First-principles data

r²SCAN gives TeSeO4 (Cc) a V/N of 16 Å³ per atom. When TeSeO4 (P1) is measured, the volume is 15.14 Å³/atom (diffraction).
r²SCAN+U gives a random solid solution of MgₓMn₁₋ₓV₂O₄ (x = 0.25) (I4₁/a, No. 88) a V/N of 11 Å³ per atom.
r²SCAN+rVV10 predicts that WSF₄ (Pca2₁, No. 29) has a V/N of 17 Å³ per atom. When it is measured, the volume is 18.40 Å³/atom (diffraction).
r²SCAN+rVV10 predicts that TiTeS (R3̄m, No. 166) has a V/N of 24 Å³ per atom.
r²SCAN+rVV10 gives a random alloy of Sc2Te1.125Se1.875 (Fddd) a V/N of 26 Å³ per atom.
r²SCAN+rVV10 gives Sc₃OCl₇ (P3m1, No. 156) a V/N of 23 Å³ per atom.
r²SCAN+rVV10 predicts that a random alloy of GaTe0.886Se0.114 (P63/mmc) has a V/N of 30 Å³ per atom.
r²SCAN+U gives a random solid solution of NiₓZn₁₋ₓTiO₃ (x = 0.75) (R3̄, No. 148) a V/N of 10 Å³ per atom.